First-principles data

1. AlH3 (space group R-3c): AM05 cell length a 4.378 Å, c-axis length 11.812 Å [measured: a = 4.449, c = 11.804 Å (α)]
2. spinel mercury chromium sulfide: optB86b-vdW (remark: the same as without the splitting, since it is a metal in optB86b-vdW) highest vibrational frequency at Γ including longitudinal-transverse optical splitting 371 1/cm
3. gamma′-trinickel aluminide (space group Pm-3m): r2SCAN, at 300 K with vibrations V/N 11.1 Å³ per atom
4. γ′-Fe4N (space group Pm-3m): PET-OMat (a learned potential that was trained on PBE), at its own relaxed structure and not DFT's formation energy from the elements -0.04 eV/atom [measured: formation enthalpy -2.55 kcal/mol (298 K)]
5. B2 TmCd: r2SCAN0 characteristic Debye temperature Θ 233 K
6. monoclinic zinc tungstate: PBE0 (remark: without LO-TO splitting) highest optical phonon frequency at Γ 929 1/cm [measured: highest zone-centre phonon 906 cm⁻¹ (Raman spectroscopy)]
7. Pd3Si (space group Pnma): B3LYP formation energy from the elements -0.62 eV/atom [measured: formation enthalpy -253 kJ/mol (298 K)]
8. La4Ni3O10 (space group Cmce): HSE06+D3 cell length a 5.353 Å, b lattice parameter 27.558 Å, c-axis length 5.449 Å [measured: a = 5.413, b = 27.96, c = 5.462 Å (diffraction, on the paper's own axes)]
9. orthorhombic cesium lead bromide: HSE06, corrected for spin-orbit coupling calculated band-gap energy 1.57 eV
10. NaFeO2 (space group Pna21): DFT-LDA (remark: in its own antiferromagnetic order) magnetic moment 0.00 μB/atom [measured: NaFeO2 (R-3m): saturation moment per atom 1.25 μB (in a saturating field, pulsed-field magnetization to 25 T)]
11. diopside (calcium magnesium metasilicate) (space group C2/c), based on the r²SCAN-rVV10 crystal structure: r²SCAN high-frequency dielectric constant 2.86
12. 3R-indium monoselenide: SCAN V/N 30.2 Å³ per atom